{"compound": "MoWSeS2Te", "system": "isolated sheet", "method": "HSE06@PBE", "remark": "doubtful", "ionization potential [eV]": 6.16}
{"compound": "tetragonal TiPbO3", "space_group": "P4mm", "method": "PET-MAD-S 1.6 (machine-learned potential)", "volume [Å³/atom]": 13.1, "measured": "volume = 12.63 Å³/atom (diffraction)"}
{"compound": "TaScN2", "space_group": "P63/mmc", "method": "PBE", "density of states within about 0.2 eV of the Fermi level [states/eV per atom]": 0.016}
{"compound": "Zn6SSe4Te", "space_group": "P3m1", "method": "PBE", "hole mass (harmonic mean over directions) [m_e]": 0.265, "shear modulus (Hill average) [GPa]": 26.23, "Young's modulus (Hill average) [GPa]": 67.88, "elastic constant C11 [GPa]": 91.58, "elastic constant C12 [GPa]": 39.93}